First-principles data

hybrid DFT (HSE06) predicts that cristobalite-type BPO4 (I-4) (remark: of the electrons alone, at long wavelengths) has a refractive index of 1.57 and a birefringence of 0.00447. Measurements on it find a refractive index of 1.597 (high-cristobalite type, at 589 nm, mean index) and a size of the birefringence of 0.0052 (at 1014 nm).
revPBE+D3 gives szomolnokite (FeSO4·H2O) (No. 15) (remark: D3 may have made this false) a volume of 10.2 Å³/atom. As measured, it has a volume of 10.12 Å³/atom (298 K, diffraction).
r2SCANh gives Sr (Fm-3m) a net moment of 0.16 μB/atom.
revPBE+D3 gives BiCdO2Cl (No. 11) a volume of 18.9 Å³/atom. In the lab, it shows a volume of 18.65 Å³/atom (293 K, diffraction).
optB86b-vdW gives LTB (No. 110) a bulk modulus of 42 GPa.
G0W0 from r2SCAN predicts that zinc-blende boron antimonide (on the r2SCAN structure) has a calculated band gap of 1.32 eV.
hybrid DFT (HSE06) gives lanthanum oxytelluride (No. 139) a calculated least direct gap of 3.06 eV.
rVV10 predicts that hcp cadmium metal has a longitudinal speed of sound of 2.50 km/s, a transverse speed of sound of 0.981 km/s and a Debye temperature of 115 K. In experiments on it, the longitudinal speed of sound is 2.78 km/s (plate (bulk) velocity), the transverse speed of sound is 1500 m/s, or 1.5 km/s (from measured elastic properties) and the Debye temperature is 168 K (calorimetric, heat capacity Debye fit).
SCAN gives cerium hexaboride (No. 221) a spin moment of Ce of 0.97 μB. As measured, CeB6 (Pm-3m) has an ordered moment of 0.7 μB (CaB6 type, for Ce, 1.3 K).
vdW-DF2 gives LiNbO3-type lithium tantalate a volume of 11.2 Å³/atom. As measured, it has a volume of 10.57 Å³/atom (293 K, diffraction).
optB86b-vdW gives niobium pentabromide (No. 2) an energy of formation of -0.88 eV/atom. Measurements on NbBr5 (monoclinic) find a formation enthalpy of -556 kJ/mol (298 K).
r2SCAN+D3 predicts that beta-brass (CuZn) (No. 221) has a volume of 12.1 Å³/atom. Measurements on it find a volume of 12.77 Å³/atom (diffraction).
r2SCAN-L gives Tl4PbTe3 (No. 140) an energy of formation of -0.42 eV/atom.
AM05 predicts that AgNbO3 (Pbcm) has a lattice constant a of 5.543 Å, a lattice constant b of 5.622 Å and a lattice constant c of 15.508 Å. Measurements on it find a = 5.547, b = 5.604, c = 15.642 Å (polycrystal, 295 K, on the paper's own axes).
r2SCAN+rVV10 gives rock-salt ZrN (Fm-3m) a lattice constant a of 4.577 Å. Experiment gives ZrN (Fm-3m) a = 4.6 Å (fcc).
HLE17 gives NdVO4 (I41/amd) (on the r2SCAN structure) (remark: 4f levels left out) a calculated band gap of 3.13 eV. In experiments on NdVO4 (I41/amd), the optical gap is 3.72 eV (zircon, single crystal, 298 K, direct, optical absorption).